{"formula": "(201)-oriented CrGe surface", "sg": "P2_13", "xc": "r2SCAN", "vacuum work function [eV]": 4.48}
{"formula": "GeSiO4", "sg": "I-4", "xc": "AFQMC on cohesion (with the RPA's size correction)", "cohesive energy from auxiliary-field quantum Monte Carlo [eV atom⁻¹]": 5.724, "ratio of the correlation contribution to the total cohesive energy [%]": 34}
{"formula": "CrTiBr6", "sg": "P-31c", "xc": "r2SCAN+U+rVV10", "theoretical density [g/cm³]": 4.32, "signed distance to the hull of all other phases (positive above) [meV per atom]": 6}
{"formula": "Ti4AgC3", "sg": "P6_3/mmc", "xc": "r2SCAN", "theoretical density [g/cm³]": 5.71, "signed distance to the hull of all other phases (positive above) [meV per atom]": 47, "cohesive energy per atom [eV atom⁻¹]": 6.34, "DOS at E_F [per eV per atom]": 0.44}
{"formula": "Cs2Zn3SiP4", "sg": "C222", "xc": "HSE06, on LAK's cells", "dE_g/d(ln V) (HSE06) [eV]": -1.29, "HSE06 bandgap pressure coefficient dE_g/dP [meV per GPa]": 33.8}
{"formula": "LiMgAlH6", "sg": "R3", "xc": "HSE06", "calculated band gap E_g [eV]": 4.02}
{"formula": "KSmO2", "sg": "R-3m", "xc": "r2SCAN", "ΔE_f [eV atom⁻¹]": -2.91}
{"formula": "Ga4As3P", "sg": "P-43m", "xc": "r2SCAN+rVV10", "magnetization M [μB/atom]": 0.00}
{"formula": "Ag2SiTe3", "sg": "Imm2", "xc": "r2SCAN+rVV10", "shear modulus [GPa]": 13, "Young's modulus E [GPa]": 36}
{"formula": "Cu3Au-type Ni3Sn", "xc": "r2SCAN", "average volume per atom [A^3/atom]": 12.5, "measured": "volume 13.03 Å³/atom (diffraction)"}
{"formula": "Ag2MnF6", "sg": "P-3", "xc": "r2SCAN+U", "maximum on-site magnetic moment [μ_B]": 2.59, "magnetic polarization J [T]": 0.30, "energy of the lowest non-ferromagnetic order relative to the ferromagnetic state [meV per magnetic atom]": 1}
{"formula": "YCo2H6", "sg": "P6/mmm", "xc": "r2SCAN", "theoretical density [g/cm³]": 5.13, "cohesive energy per atom [eV atom⁻¹]": 3.38, "DOS at E_F [per eV per atom]": 0.081}
{"formula": "B2 FeCo", "sg": "Pm-3m", "case": "double counting: fixed, kelvin: 600", "xc": "r2SCAN+DMFT at 600 K with a fixed double counting, paramagnetic", "paramagnetic DMFT band gap [eV]": 0.0, "maximum persistent local magnetic moment along one axis in the paramagnetic state (DMFT) [μ_B]": 2.37, "highest DMFT-calculated instantaneous local moment along the quantization axis [μ_B]": 2.65, "measured": "FeCo (phase not stated): band gap 0 eV (metallic, no gap)"}
{"formula": "Th2B2C3", "sg": "Pnnm", "xc": "r2SCAN", "K_0 [GPa]": 165}
{"formula": "CdSnSb2", "sg": "I-42d", "xc": "r2SCAN+rVV10", "theoretical density [g/cm³]": 5.73, "signed distance to the hull of all other phases (positive above) [meV per atom]": -5, "cohesive energy per atom [eV atom⁻¹]": 2.65, "DOS at E_F [per eV per atom]": 0.00}
{"formula": "SrReO4", "sg": "I4_1/a", "xc": "r2SCAN", "ΔE_f [eV atom⁻¹]": -2.37}
{"formula": "Sc5Si2Te2", "sg": "Cmce", "xc": "r2SCAN", "ΔE_f [eV atom⁻¹]": -1.06}
{"formula": "GaSe2", "sg": "P2_1/c", "xc": "r2SCAN+rVV10", "shear modulus [GPa]": 11, "Young's modulus E [GPa]": 27}
{"formula": "BaGdCl5", "sg": "C2/c", "xc": "r2SCAN+rVV10", "K_0 [GPa]": 45}
{"formula": "elpasolite Cs2NaYF6", "case": "gap: HSE06, wavelength: 193, thickness: 500", "xc": "r2SCAN+rVV10 with independent particles and HSE06's gap, at long wavelengths", "independent-particle refractive index in the long-wavelength limit": 1.51, "Δn(ω→0) in the IPA": 0.000}
{"formula": "(011)-oriented Hf3Mn2Ga6 surface", "sg": "Pmmn", "xc": "r2SCAN", "surface energy γ [J m⁻²]": 1.53}
{"formula": "wurtzite LiI", "xc": "r2SCAN", "magnetization M [μB/atom]": 0.00}
{"formula": "BiMn2O2(PO4)", "sg": "Pnma", "xc": "r2SCAN+U", "maximum on-site magnetic moment [μ_B]": 4.18, "magnetic polarization J [T]": 0.00, "energy of the lowest non-ferromagnetic order relative to the ferromagnetic state [meV per magnetic atom]": -14}
{"formula": "CdBiP", "sg": "C2", "xc": "r2SCAN+rVV10", "theoretical density [g/cm³]": 7.16, "signed distance to the hull of all other phases (positive above) [meV per atom]": 117, "cohesive energy per atom [eV atom⁻¹]": 2.45, "DOS at E_F [per eV per atom]": 0.01}